TiFe in Pm3̄m by r²SCAN → mean atomic volume 12.7 Å3/atom; vs measured: volume = 13.18 Å³/atom (diffraction)
perovskite DyVO₃ by r²SCAN+U → mean atomic volume 11.2 Å3/atom
GaSiO₃ in P2₁ by HSE → theoretical energy band gap 3.12 eV
Sc₄AuAl₃ in P4/mmm by r²SCAN → elastic shear modulus 39 GPa, E-modulus 103 GPa
Sr4GeBr4 in C2/m by r²SCAN → volumetric mass density 3.73 g cm⁻³, E_hull (compound itself excluded from the hull) -9 meV/atom, cohesive energy of the solid 3.67 eV per atom
MgVO3 in Cmcm by DFT (HSE06) → energy gap E_g of the HSE06 starting point for one-shot GW 4.21 eV
Pd₂Se in Pnma by r²SCAN → mean atomic volume 16.6 Å3/atom
zinc-blende GaP in F4̄3m by the RPA on the bulk modulus (on r²SCAN's orbitals) → RPA bulk modulus 91.9 GPa; vs measured: bulk modulus = 88.7 GPa